Q: What does WC give for CuAl2-type CrSb2 (opposite spins on successive (100) layers)?
A: The magnetization M is 0.00 Bohr magnetons per atom.
Measurements on CrSb2 (I4/mcm) find a saturation moment per atom of 0.4 μB (saturation moment).

Q: What does rev-vdW-DF2 give for orthorhombic NiCoN2Cl2 (space group No. 38) (keeping the NiZnN2Cl2 lattice)?
A: The magnetization M is 0.08 Bohr magnetons per atom.